Sr3SnSeS3 in Cm by HSE06 => V/N 28.2 Å^3/atom
CsIr2In9 in No. 191 by r2SCAN => V/N 25.4 Å^3/atom
Zn2SCl2 in No. 119 by r2SCAN+D4 => V/N 22.4 Å^3/atom
LiSrH2I in No. 107 by r2SCAN => V/N 21.8 Å^3/atom
Nb5GaSn2 in I4/mcm by r2SCAN => V/N 18.4 Å^3/atom [observed: volume 18.13 Å³/atom (diffraction)]
Pt2BeGa2Si in P-4m2 by r2SCAN => V/N 15.8 Å^3/atom
Na2Sr2TeS4 in No. 12 by r2SCAN => V/N 26.6 Å^3/atom
K4BaP2Se in No. 140 by r2SCAN+rVV10 => V/N 30.9 Å^3/atom
CsCl-type LiPd in Pm-3m by r2SCAN => V/N 13.0 Å^3/atom [observed: volume 13.31 Å³/atom (diffraction)]
Bi2ClF5 in No. 8 by optB86b-vdW => V/N 16.5 Å^3/atom
ZrNbGa in No. 139 by PBEsol => V/N 18.4 Å^3/atom
Cu2CdSiTe4 in Pmm2 by r2SCAN+rVV10 => V/N 27.7 Å^3/atom
SrMgZnP2 in No. 156 by r2SCAN+rVV10 => V/N 21.6 Å^3/atom
CsPbF3 in No. 160 by r2SCAN+rVV10 => V/N 25.8 Å^3/atom [observed: CsPbF3 (Pm-3m): volume 22.12 Å³/atom (diffraction)]
UTiV2O10 in No. 15 by r2SCAN => V/N 12.3 Å^3/atom
Sc2PtAuSb2 in P-4m2 by r2SCAN => V/N 22.3 Å^3/atom
ThTcBN in No. 129 by r2SCAN => V/N 13.9 Å^3/atom
Rb4Ta3SbO12 in R3m by r2SCAN => V/N 13.1 Å^3/atom
MgCl2 in Pnma by r2SCAN+rVV10 => V/N 21.7 Å^3/atom [observed: MgCl2 (P-3m1): volume 22.68 Å³/atom (diffraction)]
Sr2AgSi3 in Fmmm by r2SCAN => V/N 23.9 Å^3/atom
ThCuPO in No. 166 by r2SCAN => V/N 16.8 Å^3/atom
Ta3In in P4/mmm by PBEsol => V/N 18.4 Å^3/atom
Na4Ag2Se3 in No. 71 by HSE06 => V/N 24.4 Å^3/atom
Cs3CrN3 in No. 12 by r2SCAN => V/N 23.8 Å^3/atom
Ir5PtBe4 in No. 123 by r2SCAN => V/N 11.6 Å^3/atom
CsScSnSe4 in No. 6 by r2SCAN+rVV10 => V/N 32.4 Å^3/atom
CaMg2I3Br3 in No. 157 by optB88-vdW => V/N 32.5 Å^3/atom
Ag3AsI6 in No. 147 by r2SCAN+rVV10 => V/N 35.6 Å^3/atom
Na9H4F5 in No. 71 by HSE06+D3 => V/N 12.1 Å^3/atom
Pa2Os3Al9 in Cmcm by r2SCAN => V/N 16.6 Å^3/atom
Sr6Si2NH in No. 148 by r2SCAN => V/N 27.1 Å^3/atom
BaPtSb in P63/mmc by r2SCAN+rVV10 => V/N 29.4 Å^3/atom